Computed values

Compound & Symmetry & System & Method & Remark & Result & experiment \\
\hline
AgCuInGaSe$_{4}$ & I$\bar{4}$ & +2% biaxial strain in the (100) plane & HSE06 & - & length of lattice vector c 11.63 Å; D$_{calc}$ 5.510 g cm⁻³; ⟨d$_{NN}$⟩ 2.491 Å; min. In–1NN distance 2.618 Å; d$_{max}$ from In to its first coordination shell 2.621 Å; (100) out-of-plane strain -2.624 % & - \\
hexagonal LiO & P63/mmc & -0.75% uniaxial strain along [1-100] & PBEsol & doubtful & hole effective mass (harmonic mean over directions) 2.656 m0 & - \\
Cd3HgZn3S7 & R3m & - & r2SCAN & - & mean atomic volume 22.9 Å^3/atom & - \\
Li$_{2}$SOH$_{2}$ & Pm & - & BEEF-vdW & - & mean atomic volume 12.1 Å^3/atom & - \\
ordered Sn$_{0.375}$Si$_{0.625}$ & Pmm2 & - & r2SCAN+rVV10 & doubtful: it includes the strain energy of another functional's geometry & formation energy 0.16 eV/atom & - \\
ordered Hf$_{0.5}$Ti$_{0.5}$Rh$_{3}$ & P4/mmm & +2.4% biaxial strain in the (001) plane, other dimensions held & r2SCAN & - & ⟨d$_{NN}$⟩ 2.747 Å; min. Hf–1NN distance 2.807 Å; d$_{max}$ from Hf to its first coordination shell 2.808 Å & - \\
rock-salt YN & - & -1.6% biaxial strain in the (110) plane & LDA & - & mean atomic volume 13.7 Å^3/atom & unstrained YN (Fm-3m): volume = 14.65 Å³/atom (diffraction) \\
Mn$_{5}$Sn$_{2}$Si & Cmmm & - & PET-OMat-S (machine-learned potential) & - & Debye characteristic temperature from elastic data 345.4 K & - \\
NpSb & Fm$\bar{3}$m & - & optB88-vdW & doubtful: differences from other cells or methods may come from unequal k-meshes, smearings or other settings & elastic stiffness constant C$_{11}$ 144.1 GPa; elastic stiffness constant C$_{12}$ 31.39 GPa; elastic stiffness constant C$_{44}$ -17.59 GPa & - \\
ZrTi$_{5}$AlAs$_{2}$ & Amm2 & - & HSE06 & - & mean atomic volume 17.0 Å^3/atom & - \\
RuSn$_{2}$ & I4/mcm & - & PET-MAD-S 1.6 (machine-learned potential) & - & mean atomic volume 19.5 Å^3/atom & volume = 19.37 Å³/atom (diffraction) \\
ZrSn2PtSe8 & P2/m & - & r2SCAN+D3(BJ) & - & calculated direct gap E$_{g}$,dir 0.630 eV & - \\
C$_{5}$FeSe$_{5}$ & C2/c & +2% biaxial strain in the (100) plane & r2SCAN+rVV10 & - & calculated energy band gap 1.69 eV & - \\
ordered In$_{0.6}$Ga$_{0.4}$P & I$\bar{4}$m2 & - & r2SCAN & - & D$_{calc}$ 4.527 g cm⁻³; ⟨d$_{NN}$⟩ 2.452 Å; cell parameter a 4.035 Å; length of lattice vector c 28.78 Å; mean bond length between the P site and its 4 nearest neighbours 2.480 Å & - \\
Ba$_{2}$La$_{2}$Cu$_{2}$Se$_{3}$S$_{3}$ & Pm & +1.5% biaxial strain in the (001) plane & HSE06 & - & cell parameter a 9.108 Å; cell length b 4.266 Å; length of lattice vector c 9.012 Å; D$_{calc}$ 4.924 g cm⁻³; ⟨d$_{NN}$⟩ 2.726 Å; min. Cu–1NN distance 2.332 Å & - \\
Nb2PtCo3 & R-3m & - & WC & doubtful: the average over energy may be far from the value at the Fermi level itself, and can even change the other way & DOS near E$_{F}$ (about ±0.2 eV) 1.527 states/eV per atom & - \\
FePt$_{2}$ & I4$_{1}$/amd & spins alternating (110) planes & rMS-RPBEl & - & DOS near E$_{F}$ (about ±0.4 eV) 0.881 states/eV per atom; largest local magnetic moment (spin contribution) 3.354 Bohr magnetons & - \\
LiHf$_{2}$N$_{3}$ & P$\bar{3}$m1 & - & PET-OMAD-S+D3(BJ) (machine-learned potential) & - & elastic stiffness constant C$_{44}$ 64.61 GPa; Hill-averaged Poisson ratio 0.230; polycrystalline longitudinal elastic wave velocity v$_{l}$ 5.405 km s⁻¹; isotropic aggregate V$_{S}$ 3.201 km s⁻¹; Debye characteristic temperature from elastic data 475.9 K & - \\
Pb$_{2}$HfTiO$_{6}$ & Fm$\bar{3}$m & - & r2SCAN+rVV10 & - & formation energy -2.78 eV/atom & - \\
TaNb5P6 & Amm2 & -3% biaxial strain in the (100) plane, other dimensions held & r2SCAN & - & ⟨d$_{NN}$⟩ 2.497 Å; min. Nb–1NN distance 2.496 Å; d$_{max}$ from Nb to its first coordination shell 2.499 Å & - \\
ε1-Cu$_{3}$Ge & Pmmn & +1.6% uniaxial strain along [010] & MACE-MPA-0 (machine-learned potential) & - & mean atomic volume 12.9 Å^3/atom & - \\
LaCu$_{3}$O$_{4}$ & Pm$\bar{3}$n & - & PBEsol & - & DOS near E$_{F}$ (about ±0.4 eV) 0.401 states/eV per atom; G$_{VRH}$ 54.47 GPa; aggregate Young's modulus Y (VRH) 147.4 GPa; elastic stiffness constant C$_{11}$ 263.0 GPa; elastic stiffness constant C$_{12}$ 120.1 GPa; elastic stiffness constant C$_{44}$ 45.36 GPa & - \\
SrSe$_{2}$ & Pnnm & - & HSE06 & - & mean atomic volume 33.6 Å^3/atom & - \\
Fe6TlSn & P4/mmm & spins ferromagnetic & PBEsol & - & magnetic moment 1.64 Bohr magnetons per atom & - \\